Lattice constant a: theory against experiment

### spinel Mg2VO4
| source | value | notes |
|---|---|---|
| lab | 8.39 Å | inverse spinel |
| DFT-LDA | 8.241 Å | calculated |
| r2SCAN meta-GGA | 8.327 Å | calculated |
| DFT (PBEsol) | 8.327 Å | calculated |

### 413 MAX phase AlTi4N3
| source | value | notes |
|---|---|---|
| lab | 2.99 Å | - |
| lab | 2.99 Å | hexagonal, 298 K |
| lab | 2.988 Å | Rietveld refinement of neutron and X-ray powder diffraction |
| lab | 2.98 Å | MAX phase |
| BEEF-vdW | 2.993 Å | calculated |
| DFT-LDA | 2.939 Å | calculated |
| revPBE | 3.007 Å | calculated |
| HSE06 hybrid DFT | 2.964 Å | calculated |
| revPBE+D3 | 2.943 Å | calculated |
| PBE0 | 2.963 Å | calculated |
| DFT (PBE) | 2.995 Å | calculated |
| rev-vdW-DF2 | 2.979 Å | calculated |

### half-Heusler TiNiSn
| source | value | notes |
|---|---|---|
| lab | 5.927 Å | MgAgAs type (half-Heusler) |
| lab | 5.931 Å | half-Heusler, synchrotron powder XRD |
| lab | 5.937 Å | diffraction |
| PBE0 | 5.881 Å | calculated |
| DFT (PBEsol) | 5.869 Å | calculated |
| DFT (PBE) | 5.949 Å | calculated |
| HSEsol | 5.832 Å | calculated |
| AM05 | 5.863 Å | calculated |
| r2SCAN meta-GGA | 5.906 Å | calculated |
| rev-vdW-DF2 | 5.914 Å | calculated |
| HSE06 hybrid DFT | 5.884 Å | calculated |

### La2OSeF2 (R-3m)
| source | value | notes |
|---|---|---|
| lab | 4.181 Å | single crystal, single-crystal X-ray diffraction |
| r2SCAN meta-GGA | 4.154 Å | calculated |
| HSE06 hybrid DFT | 4.146 Å | calculated |